{"formula": "HfSi4C5", "sg": "P3m1", "xc": "HSE06@PBE", "calculated band gap [eV]": 1.86}
{"formula": "Ga3InN2As2", "sg": "Pm", "case": "+0.5% uniaxial strain along [010]", "xc": "PBE", "calculated band gap [eV]": 0.00}
{"formula": "NbSnPtS6", "sg": "Cm", "case": "-0.8% biaxial strain in the (010) plane", "xc": "vdW-DF-cx", "calculated band gap [eV]": 0.00}
{"formula": "In2GaYN4", "sg": "Pm", "case": "+1% uniaxial strain along [001]", "xc": "GW (G0W0@PBE)", "calculated band gap [eV]": 1.13}
{"formula": "Al2GaLaO6", "sg": "R3", "xc": "HSE06", "calculated band gap [eV]": 5.43}
{"formula": "Ti3ZnLa2O10", "sg": "I-4m2", "case": "+1% biaxial strain in the (001) plane", "xc": "WC", "calculated band gap [eV]": 2.02}
{"formula": "Re3SnC", "sg": "Pm-3m", "xc": "PBEsol", "calculated band gap [eV]": 0.00}
{"formula": "zinc-blende tin carbide", "sg": "F-43m", "case": "-1.6% uniaxial strain along [110]", "xc": "PBEsol+D3(BJ)", "calculated band gap [eV]": 0.85}
{"formula": "Ni2Co5Fe7", "sg": "Cmmm", "case": "+4.5% shear strain between [100] and [001]", "xc": "PBE", "calculated band gap [eV]": 0.00}
{"formula": "Pb6O", "sg": "P-31c", "case": "-3% biaxial strain in the (0001) plane, other dimensions held", "xc": "PBE", "calculated band gap [eV]": 0.00}
{"formula": "Co9NbTaTi", "sg": "P4mm", "case": "-2% biaxial strain in the (001) plane", "xc": "PBE", "calculated band gap [eV]": 0.00}
{"formula": "Co12W2TaTi", "sg": "Amm2", "case": "+1.5% biaxial strain in the (001) plane, other dimensions held", "xc": "PBEsol", "calculated band gap [eV]": 0.00}
{"formula": "Sb4S3SeTe2", "case": "sheet", "xc": "HSE06@PBE", "calculated band gap [eV]": 1.10}
{"formula": "CdSc6B2Sb", "sg": "P4/mmm", "case": "on the lattice of Sc6InB2Sb", "xc": "PBEsol", "calculated band gap [eV]": 0.00}
{"formula": "scandium aluminate", "sg": "R32", "case": "R3 order with 29% unlike pairs", "xc": "HSE03", "calculated band gap [eV]": 5.84}
{"formula": "TiZrBa2O6", "sg": "Pmm2", "case": "at 9 GPa", "xc": "PBEsol", "calculated band gap [eV]": 2.33, "observed": "TiZrBa2O6 (alloy, Pm-3m) at ambient pressure: band gap 3.3 eV (diffuse reflectance)"}
{"formula": "PtHfS4", "sg": "P2/m", "case": "+3% uniaxial strain along [100]", "xc": "PBE+D3(BJ)", "calculated band gap [eV]": 0.70}
{"formula": "cubic lead magnesium tungstate", "xc": "PBEsol", "calculated band gap [eV]": 2.44}
{"formula": "4H-silicon carbide", "case": "+4.5% biaxial strain in the (0001) plane", "xc": "GW (G0W0@PBE)", "calculated band gap [eV]": 2.63, "observed": "unstrained SiC (4H, P63mc): band gap 3.27 eV (indirect)"}
{"formula": "TiSe2", "case": "sheet, on the lattice of TiS2", "xc": "PBE", "remark": "doubtful: so small a gap may close between the k-points", "calculated band gap [eV]": 0.04}
{"formula": "HfPtSe4", "sg": "P2/m", "case": "at 8 GPa", "xc": "HSE06", "calculated band gap [eV]": 0.00}
{"formula": "Pd2NCl", "sg": "P42", "xc": "HSE06", "calculated band gap [eV]": 0.00}
{"formula": "K3Au3Bi2", "sg": "P-6m2", "xc": "HSE06+D4", "calculated band gap [eV]": 0.00}
{"formula": "LuLa3O6", "sg": "R-3", "xc": "HSE06", "calculated band gap [eV]": 5.44}